Simulation summary

Tb3Fe5O12 in Ia-3d by revPBE+D3 (remark: 4f moments left out) => net moment 0.25 μB/atom; vs experiment: saturation moment per atom = 0.91 μB (garnet, 0 K)
orthorhombic LuFeO3 in Pnma by r2SCAN+U => lattice constant a 5.553 Å, lattice constant b 7.588 Å, lattice constant c 5.204 Å; vs experiment: a = 5.547, b = 7.565, c = 5.213 Å (diffraction, on the paper's own axes)